DFT results

MgSnO2 (P4mm) was studied in DFT (LDA) (remark: doubtful: it includes the strain energy of another functional's geometry), where its E_f equals -1.99 eV atom⁻¹.
HfTiO4 (I41/a) was studied in SevenNet-0 (machine-learned potential), where its volume equals 10.7 Å3/atom.
MnLaSi2 (Cmcm, no. 63) (+3.6% biaxial strain parallel to (100), zero out-of-plane strain) was studied in DFT-PBE, where its average nearest-neighbor distance equals 2.624 Å, its d_min(Mn–first shell) equals 2.424 Å and its longest Mn–X distance (X = first-shell neighbor) equals 2.435 Å.
Within DFT-PBE, rammelsbergite (NiAs2) (Pnnm) is found to have a volume of 16.7 Å3/atom. When it is measured, the volume is 16.29 Å³/atom (diffraction).
Within DFT-PBEsol, Ti2RuHfO8 (C2/m, no. 12) is found to have a magnetic moment of 0.17 μB/atom.
IrRu (P-6m2, no. 187) was studied in DFT-PBE, where its volume equals 14.1 Å3/atom.
BaSrHf2O6 (Fm-3m) was studied in DFT-PBEsol, where its lowest zone-center optical phonon frequency (negative if imaginary) equals -127.5 1/cm.
Within DFT-PBEsol, TaNbCN (R3m) is found to have a volume of 10.8 Å3/atom.
Within MACE-MPA-0 (machine-learned potential), InAl3Sb4 (Pmm2) (-2.25% biaxial strain in the (100) plane, other dimensions held) is found to have an energy relative to the unstrained structure of 12.14 meV atom⁻¹ and a mean in-plane normal stress in the tension-positive convention of -2.923 GPa.
Within DFT-PBEsol, Li2MnSiO4 (Fmm2) (+1% biaxial strain in the (100) plane) is found to have a longest O–X distance (X = first-shell neighbor) of 1.654 Å and a lattice strain perpendicular to the (100) planes of -0.705 %.
Within PBE+U, MnMg2Cs3F9 (P63/mmc, no. 194) is found to have a volume of 16.6 Å3/atom.
Within DFT-PBE, ordered Sn0.25Si0.625Ge0.125 (P3m1, no. 156) (under uniaxial strain of +1% in the [11-20] direction) is found to have an electronic density of states near the Fermi level (within about 0.2 eV) of 0.059 states/eV per atom.
Within DFT-PBEsol, ordered CdS0.5Se0.5 (R-3m, no. 166) is found to have a volume of 20.9 Å3/atom.
MgCaPCl (R3m, no. 160) was studied in MACE-MPA-0+D3(BJ) (machine-learned potential), where its E_f equals -1.50 eV atom⁻¹.
TiSiC2 (P63mc, no. 186) was studied in MACE-MPA-0 (machine-learned potential), where its volume equals 11.6 Å3/atom.
AlBN2 (C2/m) was studied in rVV10, where its calculated band gap equals 2.80 eV.
HfVO4 (I-4m2) (-1% biaxial strain in the (001) plane) was studied in DFT-PBE (remark: doubtful: the differences between the cells may be largely numerical noise or rounding), where its electronic density of states near the Fermi level (within about 0.2 eV) equals 0.577 states/eV per atom.
Zr2Hf2C3N (R-3m, no. 166) (+2.4% biaxial strain parallel to (0001), zero out-of-plane strain) was studied in DFT (LDA), where its electronic density of states near the Fermi level (within about 0.2 eV) equals 0.165 states/eV per atom.
cubic PZO was studied in DFT-r2SCAN, where its volume equals 14.4 Å3/atom. In the lab, PbZrO3 (Pbam) shows a volume of 14.27 Å³/atom (100 K, diffraction).
Within PBE+rVV10L, PAsO4 (Pnma, no. 62) (biaxially strained by -2.4% in the (001) plane) is found to have a me* of 1.11 m_e.
ZnNi3Mn2 (P4/mmm, no. 123) was studied in MACE-MPA-0 (machine-learned potential), where its elastic tensor component C44 equals 112.1 GPa.
zincblende Si0.5Ge0.5 was studied in DFT-r2SCAN (remark: doubtful: it includes the strain energy of another functional's geometry), where its relative energy E_rel (reference: P-3m1 structure) equals -12.87 meV atom⁻¹.
PtIr3 (Pm-3m, no. 221) was studied in DFT-PBEsol, where its B0 equals 361 GPa.
Al3P2As (P3m1) was studied in DFT (LDA), where its me* equals 0.32 m_e.